Within HSE, TiCuSi2 in P4/nmm is found to have a calculated band gap of 0.00 eV.
Within HSE, HgMn3S2Te2 in R3m (remark: not the ground state) is found to have a calculated band gap of 0.62 eV.
rhombohedral cesium hexafluoroiodate(V) in R-3, #148 (ε$_{biax}$ = +1% in the (10-10) plane) was studied in vdW-DF3-opt2, where its calculated band gap equals 4.04 eV.
monoclinic sodium ozonide in P2$_1$, #4 was studied in optB86b-vdW, where its calculated band gap equals 0.00 eV.
Within HSEsol, 3C-aluminium nitride (-3% uniaxial deformation along [110]) is found to have a calculated band gap of 4.26 eV. In experiments on unstrained AlN (zincblende, F-43m), the band gap is 5.4 eV (indirect).
Within HSE, post-perovskite MgGeO3 in Cmcm (+2.25% uniaxial strain along [010], other dimensions held) is found to have a calculated band gap of 4.54 eV. In experiments on unstrained MgGeO3 (Pbca), the optical gap is 5.68 eV (polycrystal, 295 K, diffuse reflectance).
Within mTASK, tetragonal copper indium disulfide in P-4m2, #115 (same cell size and shape as CuInSe$_2$) is found to have a calculated band gap of 0.43 eV. When unstrained CuInS2 (phase not stated) is measured, the band gap is 1.55 eV (77 K).
Within HSE, tetragonal SnFCl in P4/nmm, #129 is found to have a calculated band gap of 3.31 eV.
Within HSE, orthorhombic BeMg$_3$Se$_2$Te$_2$ in Pmm2, #25 is found to have a calculated band gap of 2.88 eV.
Within r2SCAN+rVV10, spinel MgV2O4 in Fd-3m (+1.6% uniaxial strain along [001], other dimensions held) (remark: not the ground state) is found to have a calculated band gap of 0.00 eV.
Within HSE, rhombohedral Sn$_5$SSe$_3$Te in R3m, #160 (+1.5% uniaxial deformation along [0001]) is found to have a calculated band gap of 0.33 eV.
monoclinic yttrium indium copper oxide Y$_2$InCu$_3$O$_6$ in C2/m, #12 (pressurized to 8 GPa) was studied in DD-RSH-CAM+SOC, where its calculated band gap equals 4.28 eV.